First-principles data

BaSn2S3 in I4/mmm | DFT (LDA) | volume 26.1 Å³ per atom; vs lab value: BaSn2S3 (P21/m): volume 26.70 Å³/atom (diffraction)
Zr4TiNb3Ge4 (zirconium titanium niobium germanide) in I-42m, No. 121 | r2SCAN+SOC | volume 18.5 Å³ per atom
MoCo3 intermetallic in I4/mmm, No. 139 | DFT-r2SCAN (remark: doubtful) | volume 11.5 Å³ per atom; vs lab value: MoCo3 (P63/mmc): volume 11.69 Å³/atom (diffraction)
γ-InSe in R3m | PBEsol+D3 | volume 28.5 Å³ per atom